Q: What does PBEsol give for CsYTe$_3$O$_8$ (space group R$\bar{3}$)?
A: The V/N is 17.1 Å³ per atom.
In the lab, CsYTe3O8 (R-3) shows a volume of 17.48 Å³/atom (298 K, diffraction).

Task: estimate the HSE06+D3 result for dilithium tetraborate (Li$_2$B$_4$O$_7$) (space group I4$_1$cd).
Answer: ε$_∞$ 2.49

Task: estimate the vdW-DF2 result for HoNiSb (space group F-43m).
Answer: cell parameter a 6.511 Å
When it is measured, a = 6.262 Å (diffraction).

Q: What does HSE06 give for Hg$_3$AsS$_4$Cl (space group P6$_3$mc) (structure relaxed at the r²SCAN level)?
A: The theoretical energy gap is 2.33 eV.
Experiment gives it a band gap of 2.41 eV (optical absorption).

Task: estimate the vdW-DF-cx result for γ-CuI (space group F-43m).
Answer: c$_{33}$ 56.9 GPa, c$_{44}$ 21.3 GPa and c$_{66}$ 21.3 GPa
Measurements on it find a C44 of 18.2 GPa (sphalerite).

Task: estimate the LDA result for BaGd$_2$ZnO$_5$ (space group Pnma).
Answer: net spin moment 0.00 μB/atom

Q: What does HSE06 give for lithium zinc nitride (LiZnN) (space group F$\bar{4}$3m)?
A: The theoretical smallest direct gap is 1.88 eV.
Experimentally, LiZnN (F-43m) has a band gap of 1.91 eV (at an unstated temperature).

Q: What does rVV10 give for barium manganese arsenide (BaMn$_2$As$_2$) (space group I4/mmm)?
A: The V/N is 22.5 Å³ per atom.

Q: What does HSEsol give for CsGdHgSe3 (space group Cmcm)?
A: The ΔE$_f$ is -1.43 eV/atom.

Task: estimate the r2SCAN+U+rVV10 result for Cu3Mg(OH)6Cl2 (space group P-3m1).
Answer: net spin moment 0.17 μB/atom

Task: estimate the HSEsol result for CaTi2O4-type magnesium chromite.
Answer: c$_{33}$ 408 GPa, c$_{44}$ 142 GPa and c$_{66}$ 139 GPa

Task: estimate the optB88-vdW result for almandine (Fe$_3$Al$_2$Si$_3$O$_{12}$).
Answer: local spin moment on Fe 3.42 μB

Task: estimate the optB88-vdW result for mercury chromium selenide (HgCr$_2$Se$_4$) (space group Fd$\bar{3}$m).
Answer: longitudinal sound speed c$_l$ 3.89 km s⁻¹, v$_T$ 1.87 km s⁻¹ and Θ$_D$ 218 K
Experiment gives it a Debye temperature of 540 K (spinel, high temperature range).

Q: What does r2SCAN0 give for hypodiboric acid (H$_4$B$_2$O$_4$) (space group P2$_1$/c)?
A: The theoretical energy gap is 7.39 eV.

Q: What does r2SCAN0 give for Tl$_4$Ta$_2$S$_{11}$ (space group P$\bar{1}$)?
A: The cell parameter a is 8.059 Å, the unit-cell parameter b is 9.054 Å, the c is 13.290 Å, the interaxial angle alpha is 72.08 degrees, the unit cell parameter beta is 88.88 degrees and the γ is 84.83 degrees.

Task: estimate the LDA result for Ru$_3$Sn$_7$ (space group Im$\bar{3}$m).
Answer: cell parameter a 9.271 Å
Experiment gives it a = 9.351 Å (Ir3Sn7 type (D8f)).